DFT results

With r²SCAN, we obtain for FePd2PtNi4 intermetallic (Pmmm) (fixed FeCo2PtNi4 cell) a total magnetic moment per atom of 0.9 μ_B/atom. Calculations on TaMoIr2Co4 (Amm2) with HSE06 (remark: doubtful: the cell isn't fully relaxed) yield a total magnetic moment per atom of 0.9 μ_B/atom. Calculations on manganese iron vanadium oxide (MnFeV3O10) (C2/m) with r²SCAN yield a total magnetic moment per atom of 0.0 μ_B/atom. With r²SCAN, we obtain for Ta2MoPd9 intermetallic (P4/mmm) a total magnetic moment per atom of 0.3 μ_B/atom. Calculations on MnSnSb2O8 (Cmmm) with PBEsol+U (remark: not the ground state) yield a total magnetic moment per atom of 0.4 μ_B/atom. Calculations on Co3Pd2Fe3 intermetallic (P3m1) with HSE03 yield a total magnetic moment per atom of 1.9 μ_B/atom. With PBEsol+U, we obtain for HoPo (I4/mmm) a total magnetic moment per atom of 0.0 μ_B/atom. Calculations on BaFe2N4O14 (C2/c) with HLE17 (remark: doubtful) yield a total magnetic moment per atom of 0.0 μ_B/atom. Calculations on WTiCrC3 (P3m1) with r2SCAN-L yield a total magnetic moment per atom of 0.1 μ_B/atom. Calculations on sodium ruthenium oxide (NaRuO3) (R-3c) with mTASK (remark: not the ground state; doubtful) yield a total magnetic moment per atom of 0.5 μ_B/atom. With rev-vdW-DF2, we obtain for titanium vanadium platinum selenide (TiVPtSe6) (Cm) a total magnetic moment per atom of 0.1 μ_B/atom. With GGA-PBEsol, we obtain for MnCo4Ga3 intermetallic (Pmmm) a total magnetic moment per atom of 0.6 μ_B/atom. With r²SCAN, we obtain for FeCuC5N6O (I4mm) ((110)-plane biaxial strain: +0.8%) a total magnetic moment per atom of 0.1 μ_B/atom. Calculations on gallium cobalt fluoride (GaCoF6) (R-3) with r2SCAN+rVV10 yield a total magnetic moment per atom of 0.5 μ_B/atom. With HSE06, we obtain for CoPtNi4 intermetallic (Pm) a total magnetic moment per atom of 1.0 μ_B/atom. Calculations on orthorhombic SrCuO2 (+2% strain applied along the [010] axis) with LDA yield a total magnetic moment per atom of 0.0 μ_B/atom. Calculations on EuCo4P3 (P4/mmm) (+2% biaxial strain in the (001) plane) with GGA-PBEsol yield a total magnetic moment per atom of 0.9 μ_B/atom. Calculations on CaFeSb2O6 (R3) (fixed CaFeBi2O6 cell) with GGA-PBEsol yield a total magnetic moment per atom of 0.4 μ_B/atom. With r²SCAN, we obtain for Fe2Ni3Pd4 (C2/m) a total magnetic moment per atom of 1.1 μ_B/atom. Calculations on ScPtCo2 intermetallic (P4/mmm) (parallel magnetic moments) with r²SCAN (remark: doubtful: it relaxed to a cell whose proportions differ from the given one's by over 8%) yield a total magnetic moment per atom of 0.7 μ_B/atom. With GAM, we obtain for FeS2I (C2/m) (+4.5% biaxial strain in the (001) plane, other dimensions held) a total magnetic moment per atom of 0.0 μ_B/atom. With LDA, we obtain for iron silicide (Fe5Si) (C2/m) (in the ferromagnetic phase) a total magnetic moment per atom of 1.5 μ_B/atom. Calculations on Fe4IrPdGe2 (P-4m2) with HSE03 (remark: doubtful: it relaxed to a cell whose proportions differ from the given one's by over 8%) yield a total magnetic moment per atom of 1.5 μ_B/atom. Calculations on Mn2AlB2 MAB phase (Cmmm) (+2.4% biaxial strain in the (100) plane, other dimensions held) with GGA-PBEsol yield a total magnetic moment per atom of 0.2 μ_B/atom. With LDA, we obtain for MnFeSn2 intermetallic (P4/mmm) (remark: not the ground state) a total magnetic moment per atom of 0.9 μ_B/atom. Calculations on TiRhCoCu intermetallic (F-43m) with SCAN yield a total magnetic moment per atom of 0.2 μ_B/atom. Calculations on rubidium lithium nickel fluoride (Rb2LiNiF6) (Fm-3m) (in the ferromagnetic phase) with r²SCAN yield a total magnetic moment per atom of 0.1 μ_B/atom. With HSE06, we obtain for MnCo3 intermetallic (P63/mmc) (fixed WCo3 cell) a total magnetic moment per atom of 2.5 μ_B/atom. In the lab, unstrained Co0.75Mn0.25 (alloy, Fm-3m) shows a saturation moment per atom of 0.5 μB (magnetisation). Calculations on MnPd4Cu3Ni intermetallic (Fmm2) with LDA yield a total magnetic moment per atom of 0.5 μ_B/atom. With HSE06, we obtain for MnPb4S2Te3 (I4mm) a total magnetic moment per atom of 0.5 μ_B/atom. Calculations on Ru5Rh3 intermetallic (Im-3m) with r²SCAN yield a total magnetic moment per atom of 1.2 μ_B/atom. With PBEsol+U, we obtain for trirutile FeTa2O6 a total magnetic moment per atom of 0.4 μ_B/atom.